First-principles data

CeCu2Si2 (space group I4/mmm) by r2SCAN => enthalpy of formation -0.6 eV/atom
Co2Be3Si (space group C2) by r2SCAN => enthalpy of formation -0.3 eV/atom
CuMn2LiAs2 (space group P-4m2, tetragonal) by r2SCAN => enthalpy of formation -0.5 eV/atom
Ni2FeTi (space group P4/mmm, tetragonal) by r2SCAN => enthalpy of formation -0.3 eV/atom
Hf2Ba3O7 (space group I4/mmm, tetragonal) by r2SCAN => enthalpy of formation -3.5 eV/atom
In4Sr (space group C2/m, monoclinic) by r2SCAN => enthalpy of formation -0.3 eV/atom
Ba2CaF6 (space group Immm) by r2SCAN => enthalpy of formation -4.2 eV/atom
lithium boronitride (Li3BN2) (space group I4_1/amd, tetragonal) by r2SCAN => enthalpy of formation -1.0 eV/atom [experimental value: Li3BN2 (P42/mnm): formation enthalpy -534.5 kJ/mol (high-temperature oxide melt drop solution calorimetry)]
sodium bismuth disulfide (NaBiS2) (space group C2/c, monoclinic) by HSE06+D3 => enthalpy of formation -0.9 eV/atom
GdNa5O4 (space group Pmmn, orthorhombic) by r2SCAN => enthalpy of formation -1.9 eV/atom
Mn3TlO6 (space group C2/m, monoclinic) by r2SCAN+rVV10 => enthalpy of formation -1.7 eV/atom
NbB4 (space group C2/m, monoclinic) by PBE => enthalpy of formation -0.4 eV/atom
TcVCl6 (space group P312, trigonal) by r2SCAN+U => enthalpy of formation -1.2 eV/atom
Mn2OICl (space group I4mm, tetragonal) by r2SCAN => enthalpy of formation -1.4 eV/atom
magnesium scandium selenide spinel by PBE => enthalpy of formation -1.6 eV/atom
AgBiSCl2 (space group Cmcm) by vdW-DF3-opt2 => enthalpy of formation -0.7 eV/atom